Computed values

| compound | symmetry | system | theory | remark | result | expt. |
|---|---|---|---|---|---|---|
| Zr2CO | R-3m, #166 | -0.5% uniaxial strain along [0001] | r²SCAN | - | volume 12.6 Å³ per atom | - |
| CdK2SiSe4 | I-42m, #121 | - | GGA-PBEsol | - | shear modulus (Hill average) 12.38 GPa; Young's modulus (Hill average) 31.75 GPa; elastic constant C11 40.93 GPa; elastic constant C12 13.51 GPa; elastic constant C13 10.22 GPa | - |
| spinel CdAl2O4 | Fd-3m | +4.5% shear strain between [110] and [001] | GGA-PBEsol | without LO-TO splitting | highest zone-center phonon 760 cm⁻¹ | - |
| Ge2MnSe4 | R-3m, #166 | at 1 GPa | r2SCAN+rVV10 | - | lowest optical phonon at the zone centre (negative if imaginary) 40.06 cm⁻¹ | - |
| TaSb4 | C2/c, #15 | - | PET-OMat-S (machine-learned potential) | without LO-TO splitting | highest zone-center phonon 186 cm⁻¹ | - |
| Zn3CdMg2Te6 | P3m1, #156 | +2.4% biaxial strain in the (0001) plane | GGA-PBEsol | without LO-TO splitting | highest zone-center phonon 276 cm⁻¹ | - |
| 2-manganese tetraphosphide | - | - | DFT-LDA | - | volume 14.0 Å³ per atom | volume = 14.61 Å³/atom (diffraction) |
| WFr2OCl5 | I4mm, #107 | at 2 GPa | HSE | - | density of states within about 0.2 eV of the Fermi level 0.419 states/eV per atom | - |
| AlCuAu | P3m1, #156 | on the lattice of AuCuZn | r²SCAN | - | resistivity times mean free path, ρλ (in the basal plane) 9.718 10⁻¹⁶ Ω m²; resistivity times mean free path, ρλ (along c) 11.32 10⁻¹⁶ Ω m² | - |
| rhombohedral AlBiO3 | R3c, #161 | - | DFT-LDA | doubtful: it includes the strain energy of another functional's geometry | formation energy -2.45 eV per atom | - |
| Zn6SeSTe4 | I222, #23 | -0.8% biaxial strain in the (010) plane | HSE | - | lattice constant a 4.222 Å; lattice constant b 7.157 Å; lattice constant c 18.73 Å; density 5.948 g/cm³; mean distance to the nearest neighbour 2.558 Å; shortest distance from S to its first shell of neighbours 2.448 Å | - |
| BiLa6PSe4 | C2/m, #12 | - | PET-OMat-S (machine-learned potential) | without LO-TO splitting | highest zone-center phonon 231 cm⁻¹ | - |
| K2CaCl4 | C2/m | - | HSE | - | lowest optical phonon at the zone centre (negative if imaginary) 66.27 cm⁻¹ | - |
| CoLaSi3 | Fmm2, #42 | - | GGA-PBEsol | - | density of states within about 0.4 eV of the Fermi level 0.363 states/eV per atom | - |
| SnSrS2 | Cm, #8 | - | HSE | - | density 4.181 g/cm³; mean distance to the nearest neighbour 2.714 Å; lattice constant a 6.001 Å; lattice constant b 5.948 Å; lattice constant c 6.022 Å; β of the conventional cell 91.73 ° | - |
| Zn6S2TeSe3 | P1, #1 | +1.5% uniaxial strain along [001] | GGA-PBEsol | - | volume 22.2 Å³ per atom | - |
| AlTa2C MAX phase | P63/mmc, #194 | - | OFR2 | - | formation energy -0.59 eV per atom | - |
| OsNb2 | P-3m1, #164 | - | SevenNet-l3i5 (machine-learned potential) | - | lowest optical phonon at the zone centre (negative if imaginary) 92.69 cm⁻¹ | - |
| CuZr2Hf | P4/mmm, #123 | -0.8% biaxial strain in the (001) plane | GGA-PBEsol | - | density of states within about 0.2 eV of the Fermi level 0.747 states/eV per atom; mean Fermi velocity 2.930 10⁵ m/s; energy relative to the unstrained cell 1.091 meV/atom; mean in-plane stress, positive in tension -1.085 GPa | - |
| Al2AuNi | R3m, #160 | - | EAM (force field) | doubtful: it relaxed to a cell whose proportions differ from the given one's by over 8% | bulk modulus 110 GPa | - |
| InZr2C | R3m, #160 | - | PET-OMAD-S (machine-learned potential) | without LO-TO splitting | highest zone-center phonon 579 cm⁻¹ | - |
| SnMo2N | P63/mmc, #194 | - | HSE | - | volume 14.6 Å³ per atom | - |
| K2CsI3 | P-3m1, #164 | - | HSE | - | theoretical band gap 4.80 eV | - |
| Pb3SrTe4 | Cmmm, #65 | - | DFT-LDA | - | theoretical smallest direct gap 0.983 eV | - |